At the DFT-r2SCAN level, Hf₃Fe₄Ge₄ (space group Immm, orthorhombic) shows a maximum atomic magnetic moment μ_max of 2.39 Bohr magnetons, a net magnetization of 0.00 T, a magnitude of the spin polarization at the Fermi level of 0.0 % and an energy of the lowest non-ferromagnetic order relative to the ferromagnetic state of -32 meV per magnetic atom.
According to r²SCAN+U, CoMnO₂ (space group Fd-3m, cubic) has a density ρ of 5.89 g cm⁻³ and a decomposition energy (negative if stable) of 12 meV/atom.
According to DFT-r2SCAN, Fe3Co (space group P4/mmm) has a formation energy per atom of -0.12 eV per atom.
At the r²SCAN+rVV10 level, Ra₂P₂PoS₅ (space group P-1, triclinic) shows a formation energy per atom of -1.21 eV per atom.
At the DFT-r2SCAN level, LuPd2Pb (space group P63/mmc) shows a formation energy per atom of -0.70 eV per atom.
According to DFT-r2SCAN, NaCa₂Al₆ (space group I4₁/amd, tetragonal) has a magnetic moment of 0.00 μB/atom.
According to PBEsol, on the structure from r²SCAN, of the electrons alone, at long wavelengths, BeCN₂ (space group I-4m2, tetragonal) has a refractive index n (PBEsol) of 1.920 and a birefringence Δn calculated with PBEsol of 0.692.
According to DFT-r2SCAN, CrVO4-type VPO₄ (space group Cmcm, orthorhombic) has a density ρ of 3.77 g cm⁻³, a decomposition energy (negative if stable) of -53 meV/atom and a cohesion energy of 5.79 eV per atom.
At the DFT-HSE06 level, LiBe4AlN4 (space group P2/m) shows a calculated bandgap energy of 5.58 eV.
At the DFT-PBE level, Rb₂LiAlSb₂ (space group P-4m2, tetragonal) shows a density ρ of 3.84 g cm⁻³, a decomposition energy (negative if stable) of 40 meV/atom, a cohesion energy of 2.47 eV per atom and a density of states at the Fermi level of 0.01 per eV per atom.
According to r²SCAN+rVV10, La₃Pt₃Bi₄ (space group I-43d, cubic) has a magnetic moment of 0.00 μB/atom.
At the DFT-HSE06 level, BeIn2At4 (space group P21) shows a calculated lowest direct bandgap of 2.41 eV.
At the r²SCAN+rVV10 level, Ac₂O₂(NO₃)I (space group P4bm, tetragonal) shows an atomic volume of 18.1 Å^3/atom.
According to DFT-r2SCAN, FeNiB (space group Ima2, orthorhombic) has a magnetic moment of 0.92 μB/atom.
At the DFT-r2SCAN level, YAgSe₂ (space group P2₁2₁2₁, orthorhombic) shows an atomic volume of 24.9 Å^3/atom.
At the rev-vdW-DF2 level, PNCl₂ (space group P4₁, tetragonal) shows a magnetic moment of 0.00 μB/atom.
At the DFT-r2SCAN level, Mg6Ni16Si7 (space group Fm-3m) shows an atomic volume of 12.1 Å^3/atom.
At the r²SCAN+rVV10 level, Be₂Ti₂ON₂ (space group R-3m, rhombohedral) shows a formation energy per atom of -1.64 eV per atom.
At the DFT-PBE level, LaSCl (space group Pnma, orthorhombic) shows an atomic volume of 24.2 Å^3/atom. Experiment gives LaSCl (Pbcm) a volume of 28.01 Å³/atom (diffraction).
According to DFT-r2SCAN, ZrBeZn (space group P6₃mc, hexagonal) has a modulus of elasticity in shear of 90 GPa and an elastic modulus of 217 GPa.
According to DFT-HSE06, TlAlCrF7 (space group Cmcm) has a calculated lowest direct bandgap of 5.16 eV.
According to DFT-PBE, VBO₄ (space group I4₁/amd, tetragonal) has a modulus of elasticity in shear of 161.9 GPa and an elastic modulus of 399 GPa.
At the DFT-r2SCAN level, K2RuNbO6 (space group R-3) shows an atomic volume of 14.9 Å^3/atom.
According to HSEsol, Li₂AuSb (space group F-43m, cubic) has a magnetic moment of 0.00 μB/atom.
According to r²SCAN+U, PbVF₇ (space group Pm, monoclinic) (remark: without LO-TO splitting) has a highest phonon wavenumber at q = 0 (without LO–TO splitting) of 715 cm^-1.
According to r²SCAN+rVV10, NaNiMnO4 (space group P-1) has an atomic volume of 11.0 Å^3/atom.
According to DFT-r2SCAN, VNi₅Be₂ (space group P4/mmm, tetragonal) has a density ρ of 7.66 g cm⁻³, a decomposition energy (negative if stable) of 32 meV/atom, a cohesion energy of 4.75 eV per atom and a density of states at the Fermi level of 0.62 per eV per atom.
According to DFT-r2SCAN, 3R-Ta2CS2 (space group R-3m) has a magnetic moment of 0.00 μB/atom.
At the DFT-r2SCAN level, VCr₂GeB₄ (space group Pmmm, orthorhombic) shows a maximum atomic magnetic moment μ_max of 0.56 Bohr magnetons, a net magnetization of 0.00 T, a magnitude of the spin polarization at the Fermi level of 0.0 % and an energy of the lowest non-ferromagnetic order relative to the ferromagnetic state of -3 meV per magnetic atom.
According to r²SCAN+rVV10, MnNBr (space group Pmmn) has a density ρ of 4.96 g cm⁻³, a decomposition energy (negative if stable) of 265 meV/atom, a cohesion energy of 3.82 eV per atom and a density of states at the Fermi level of 0.08 per eV per atom.
According to G₀W₀@r²SCAN, KNa₂BO₃ (space group Pmmn, orthorhombic) has a calculated difference between the direct and fundamental G0W0 band gaps without excitonic effects of 0.34 eV.
According to r²SCAN+rVV10, PbTeS₃ (space group Pnma, orthorhombic) has a first-step O₂ uptake by mass of 14.8 %.